First-principles data

La$_{2}$RuCu$_{3}$ (No. 166)
functional: PBEsol
remark: without LO-TO splitting
highest optical phonon frequency at Γ: 220 cm^-1

PdHgS$_{2}$ (No. 156)
functional: PBEsol
remark: without LO-TO splitting
highest optical phonon frequency at Γ: 294 cm^-1

SrPbCdO$_{2}$ICl (No. 8)
functional: r2SCAN
remark: without LO-TO splitting
highest optical phonon frequency at Γ: 511 cm^-1

HgZn$_{2}$Te$_{3}$ (No. 156)
functional: HSE06
remark: without LO-TO splitting
highest optical phonon frequency at Γ: 184 cm^-1

Sr$_{2}$RuGa (No. 160), +1.5% biaxial strain in the (0001) plane
functional: r2SCAN
remark: without LO-TO splitting
highest optical phonon frequency at Γ: 226 cm^-1

Cu$_{2}$SbAsS$_{8}$ (No. 5), on the lattice of Cu2SbPS8
functional: rVV10
remark: without LO-TO splitting
highest optical phonon frequency at Γ: 420 cm^-1

La$_{5}$Ag (No. 123)
functional: optB88-vdW
remark: without LO-TO splitting
highest optical phonon frequency at Γ: 101 cm^-1

BaCdS$_{2}$O$_{8}$ (No. 148)
functional: MACE-MPA-0 (machine-learned potential)
remark: without LO-TO splitting
highest optical phonon frequency at Γ: 1081 cm^-1

Ba$_{3}$GeS$_{4}$O (No. 160)
functional: MACE-MPA-0 (machine-learned potential)
remark: without LO-TO splitting
highest optical phonon frequency at Γ: 640 cm^-1

Cd6S3Se2Te (C2/m)
functional: PET-MAD-S 1.6 (machine-learned potential)
remark: without LO-TO splitting
highest optical phonon frequency at Γ: 231 cm^-1

Ag4TeSe5 (I4/m)
functional: SevenNet-l3i5 (machine-learned potential)
remark: without LO-TO splitting
highest optical phonon frequency at Γ: 139 cm^-1

L21 Ru$_{2}$MnGa
functional: SevenNet-l3i5 (machine-learned potential)
remark: not the ground state; without LO-TO splitting
highest optical phonon frequency at Γ: 219 cm^-1

CaPtSiGe$_{2}$ (No. 107)
functional: HSE06
remark: without LO-TO splitting
highest optical phonon frequency at Γ: 372 cm^-1

Mg$_{6}$SSe$_{5}$ (No. 12)
functional: PBEsol
remark: without LO-TO splitting
highest optical phonon frequency at Γ: 334 cm^-1

ordered Sn$_{0.8}$Ge$_{0.2}$Te (No. 166)
functional: optB88-vdW
remark: without LO-TO splitting
highest optical phonon frequency at Γ: 134 cm^-1

Sr2CuIn3 (Cm)
functional: PET-OMat-S (machine-learned potential)
remark: without LO-TO splitting
highest optical phonon frequency at Γ: 140 cm^-1

Ba$_{2}$AlSbO$_{6}$ (No. 225)
functional: PET-OMAD-S (machine-learned potential)
remark: without LO-TO splitting
highest optical phonon frequency at Γ: 701 cm^-1

TiAuZn$_{2}$ (No. 225)
functional: MACE-MPA-0 (machine-learned potential)
remark: without LO-TO splitting
highest optical phonon frequency at Γ: 198 cm^-1

CrB-type YSi, +1.6% uniaxial strain along [100]
functional: r2SCAN
remark: without LO-TO splitting
highest optical phonon frequency at Γ: 340 cm^-1

Hg$_{4}$ZnS$_{3}$Se$_{2}$ (No. 160)
functional: Stillinger-Weber (force field)
remark: without LO-TO splitting
highest optical phonon frequency at Γ: 403 cm^-1

Ir4Cu3 (R3)
functional: r2SCAN
remark: without LO-TO splitting
highest optical phonon frequency at Γ: 220 cm^-1

α′-CoFe
functional: r2SCAN
remark: without LO-TO splitting
highest optical phonon frequency at Γ: 278 cm^-1

BaMgS$_{2}$O$_{8}$ (No. 148)
functional: SevenNet-0+D3(BJ) (machine-learned potential)
remark: without LO-TO splitting
highest optical phonon frequency at Γ: 1110 cm^-1

Ag$_{2}$AuTlTiO$_{4}$ (No. 111)
functional: PBEsol
remark: without LO-TO splitting
highest optical phonon frequency at Γ: 588 cm^-1

LiAgAl2S4 (I-4), on the lattice of LiAgAl2Se4
functional: r2SCAN
remark: without LO-TO splitting
highest optical phonon frequency at Γ: 380 cm^-1

InS (No. 194)
functional: LDA
remark: without LO-TO splitting
highest optical phonon frequency at Γ: 294 cm^-1
measured: InS (Pnnm): highest zone-centre phonon 317.6 cm⁻¹ (single crystal, 300 K, Raman scattering)

Pt$_{3}$Al (No. 221), -2.25% uniaxial strain along [111]
functional: PBEsol
remark: without LO-TO splitting
highest optical phonon frequency at Γ: 241 cm^-1

Hf$_{4}$PtCu (No. 123)
functional: HSE06
remark: without LO-TO splitting
highest optical phonon frequency at Γ: 174 cm^-1

Ca2IrPtN2 (Pmmm)
functional: SevenNet-l3i5 (machine-learned potential)
remark: without LO-TO splitting
highest optical phonon frequency at Γ: 827 cm^-1

Gd2BiO2 (I4/mmm), +0.5% uniaxial strain along [001]
functional: PBEsol
remark: without LO-TO splitting
highest optical phonon frequency at Γ: 506 cm^-1

Au2AgNiIn2 (C2)
functional: r2SCAN
remark: without LO-TO splitting
highest optical phonon frequency at Γ: 218 cm^-1

Rb2HgGeSe4 (I-42m), -1.5% biaxial strain in the (100) plane, other dimensions held
functional: PBEsol
remark: without LO-TO splitting
highest optical phonon frequency at Γ: 266 cm^-1